mBEEF gives CuTeBiSe [R3m] a direction-averaged hole mass m$_{h}$ (harmonic mean) of 0.328 m_e.

HSE06@PBE gives rhombohedral double perovskite TaBiBa$_{2}$O$_{6}$ (-1.6% uniaxial strain along [11-20]) (remark: doubtful: the cells may differ in a second way, such as a distortion that only some of them made, so their differences needn't come from the stated change) a calculated band gap E$_{g}$ of 3.53 eV. Experimentally, TaBiBa2O6 (R-3) has a band gap of 3.2 eV (film, 40 nm, optical absorption).

SCAN+rVV10 gives CuPt$_{2}$ [Fd$\bar{3}$m] an average DOS within approximately ±0.2 eV of the Fermi level of 0.406 states/eV per atom.

HSE12s gives Rh3Ni3Cu [Cm] (on the lattice of Co3Ni3Cu) an average DOS within approximately ±0.2 eV of the Fermi level of 0.648 states/eV per atom.